Simulation summary

InAsTe3 (R3m, #160), (11-20) face by r²SCAN+rVV10 => surface energy per unit area 0.40 J/m^2
Co2Pt3 (R-3m, #166) by r2SCAN meta-GGA => net magnetic moment μ 0.00 Bohr magnetons per atom
LiAlSe2 (I-42d) by G0W0 with spin-orbit coupling => computed energy gap 4.81 eV [expt.: LiAlSe2 (Pna21): band gap 3.6 eV (powder, optical band gap)]
Mg2CdZn2Se5 (Imm2, #44) by G0W0 with spin-orbit coupling => computed energy gap 2.83 eV
Fe6GaB2 (Immm), interstitial He by r2SCAN meta-GGA => He binding energy (one added atom) -4.04 eV, ΔV on adding one He atom 8.1 Å3, Δμ_tot of the cell upon incorporation of a single He atom 0.15 μ_B
Y2BiO2 (I4/mmm, #139) by r²SCAN+rVV10 => surface energy γ of the lowest-energy face in its most stable termination 0.99 J/m^2, work function ϕ of the energetically favoured termination of the easiest-to-form crystal face 3.54 eV
TiTaC (C2/m) by r2SCAN meta-GGA => ρ 9.96 g/cc, energy above the convex hull of competing phases 46 meV/atom, cohesive energy 7.41 eV per atom, DOS at E_F 0.48 per eV per atom
Hf2NiSi2 (C2/m, #12) by r2SCAN meta-GGA => elastic shear modulus 90 GPa, Young's modulus E 230 GPa
Th2Ni5B4 (C2/m, #12) by r2SCAN meta-GGA => elastic shear modulus 73 GPa, Young's modulus E 191 GPa
HfGeSe (P4/nmm, #129), (001) face, slab: large by RPBE => ΔE_O (RPBE) 0.94 eV, *OH adsorption energy ΔE from RPBE -0.03 eV, ΔE_O* − ΔE_OH* from RPBE 0.97 eV
AgMgGaSe3 (I-42d, #122) by r²SCAN+rVV10 => net magnetic moment μ 0.00 Bohr magnetons per atom
Ca3Ta2O8 (I41/a, #88) by r2SCAN meta-GGA => electronic contribution to the dielectric constant from r2SCAN 3.88
copper germanide (Pm-3m, #221), (221) face by r2SCAN meta-GGA => WF 4.61 eV [expt.: Cu3Ge (ε1 (orthorhombic), Pmmn): work function 4.47 eV (film, epitaxial on c-plane sapphire, twinned, average over surface, KPFM)]
Ca2Pd9As3 (C2/c) by r2SCAN meta-GGA => V/N 16.8 Å^3/atom
lanthanum tantalum oxynitride (Fmmm, #69), (101) face by r2SCAN meta-GGA => surface energy per unit area 1.45 J/m^2
YCuTe2 (P2/m, #10) by the study of doping limits (r²SCAN+rVV10, against HSE06's band edges) => n-type pinning energy below the CBM 0.438 eV, p-type Fermi-level pinning energy above the valence-band maximum -0.34 eV
Mg2ZnS3 (Cc, #9) by HSE06 hybrid DFT => computed energy gap 4.16 eV
NbZn5 (Cmmm, #65), (131) face by r2SCAN meta-GGA => WF 4.40 eV
Ti3GeC2 MAX phase by r2SCAN meta-GGA => elastic shear modulus 139 GPa, Young's modulus E 334 GPa [expt.: shear modulus 142 GPa (300 K, ultrasonic pulse echo), Young's modulus 321 GPa (300 K, resonant ultrasound spectroscopy)]
Mo3N2 (Immm, #71), (010) face by r2SCAN meta-GGA => surface energy per unit area 1.84 J/m^2
L10 CoPt (P4/mmm, #123), (101) face by r2SCAN meta-GGA (remark: on (101), O next to Co, H to Pt) => r2SCAN activation energy for dissociation of adsorbed H2O 0.77 eV, dissociative adsorption barrier of gas-phase H2O (r2SCAN) 0.20 eV, r2SCAN transition-state energy for H2O dissociation 0.201 eV
In4Sb3As (P-43m) by r²SCAN+rVV10 => E_f -0.23 eV per atom
Nb5Te2 (I4/mmm, #139) by r²SCAN+rVV10 => ρ 8.07 g/cc, energy above the convex hull of competing phases 18 meV/atom, cohesive energy 5.79 eV per atom, DOS at E_F 0.89 per eV per atom
In5As3S3 (Pmm2, #25) by r2SCAN meta-GGA => electronic contribution to the dielectric constant from r2SCAN 8.14